Calculated properties

BaFe₂O₄ (space group R-3m) | HSE06 | calculated E_gap: 3.3 eV
Ca₇LaNi₄Co₄N₈ (space group Pmm2) | r2SCAN | E_form: -0.8 eV atom⁻¹
Ag₂SeO₃ (space group P2₁/c) | r²SCAN+rVV10 | mean atomic volume: 14 Å³ per atom; vs observed: volume 14.53 Å³/atom (diffraction)
SrZr₂O₅ (space group P-3) | r2SCAN | crystal density: 5.28 g/cm^3 | energy above the lowest-energy combination of other phases: 210 meV per atom | E_coh: 6.86 eV atom⁻¹
Zr₂MoO₆ (space group P2₁/c) | r2SCAN | mean atomic volume: 12 Å³ per atom
BaCo₄F₁₂ (space group C2/m) | r²SCAN+U | shear modulus: 40 GPa | Young's modulus of elasticity: 103 GPa
TiTcO₄ (space group C2/m) | r²SCAN+U | magnetic moment per atom: 0.0 Bohr magnetons per atom
Fe₅Co₃Ni₂ (space group P4/mmm) | r2SCAN | calculated E_gap: 0.0 eV
Zn₂SnAs₂Te (space group P3m1) | r²SCAN+rVV10 | crystal density: 5.61 g/cm^3 | energy above the lowest-energy combination of other phases: 42 meV per atom | E_coh: 2.88 eV atom⁻¹ | DOS(E_F): 0.02 per eV per atom
Ga₂Ge₇ (space group P-3m1) | r2SCAN | mean atomic volume: 23 Å³ per atom
MnFePd₂ (space group P4/mmm) | r2SCAN | shear modulus: 65 GPa | Young's modulus of elasticity: 170 GPa
HfMn₂C₂ (space group P-1) | r2SCAN | mean atomic volume: 11 Å³ per atom
RhAu₂Al₆ (space group I4/mmm) | r2SCAN | magnetic moment per atom: 0.0 Bohr magnetons per atom
CuAuGeSe₃ (space group Fdd2) | r²SCAN+rVV10 | calculated E_gap: 0.7 eV
ThCuAsSe (space group P2₁/c) | r2SCAN | crystal density: 8.49 g/cm^3 | E_coh: 5.01 eV atom⁻¹
U4Co4GaAl (space group P2/m) | r2SCAN | ΔV/V_0 on H insertion: 7.3 % | average binding energy of interstitial H: 0.09 eV | hydrogen uptake in atoms per formula unit: 2 | ΔE vs. competing phases (H-filled host): 79 meV per atom | ΔV per inserted H atom: 5.7 Å^3
Mn₂CuAl₃(001) surface (space group C2/m) | r2SCAN | surface energy σ: 1.8 J/m^2
tetragonal CsAuBr₃ perovskite | the RPA on formation and cohesion (on r²SCAN's orbitals) | RPA-calculated E_form: -0.99 eV atom⁻¹
Cd₃Be₂O₅ (space group Pca2₁) | r2SCAN | E_form: -1.9 eV atom⁻¹
MnCu₄C₂S₂ (space group P1) | r²SCAN+rVV10 | mean atomic volume: 14 Å³ per atom
Cu₂MoO₅ (space group P2₁/c) | r²SCAN+U (remark: not an altermagnet) | current spin polarization along the optimal direction: 0.00 % | maximum altermagnetic spin splitting: 0.00 eV | average altermagnetic spin splitting: 0.000 eV
K2CuMn2(SH)S3 (space group Aem2) | r2SCAN | mean atomic volume: 21 Å³ per atom
BaInAlSi (space group P1) | r2SCAN | mean atomic volume: 28 Å³ per atom
ordered NiTe₀.₅S₀.₅ (space group Pmmn) | r²SCAN+rVV10 | mean atomic volume: 16 Å³ per atom
SnGeC (space group P-3) | r2SCAN (remark: the magnetic order is undecided) | magnetic moment per atom: 0.0 Bohr magnetons per atom
La₂GdO₄ (space group P-3m1) | HSE06 | calculated E_gap: 1.3 eV
MnAl₃PS₄ (space group P3m1) | r²SCAN+rVV10 | maximum atomic magnetic moment μ_max: 3.89 Bohr magnetons | magnetic polarization J: 0.00 T | lowest energy among non-FM spin configurations, referenced to FM: -188 meV per magnetic atom
AlPO₄ (space group P4₂/mmc) | DD-RSH-CAM | calculated DD-RSH-CAM minimum direct gap minus fundamental gap: 0.10 eV
HfTiMoAu (space group P4/nmm) | r2SCAN | mean atomic volume: 18 Å³ per atom
natrotantite (Na₂Ta₄O₁₁) | r²SCANh | mean atomic volume: 12 Å³ per atom; vs observed: volume 11.99 Å³/atom (diffraction)
Ba₂Sc₂Te₅ (space group Cmc2₁) | r2SCAN | calculated E_g^dir: 1.52 eV
AcMnN₂ (space group Cmce) | r2SCAN (remark: the crystal is unstable) | decomposition energy per N₂ released: 2.92 eV per molecule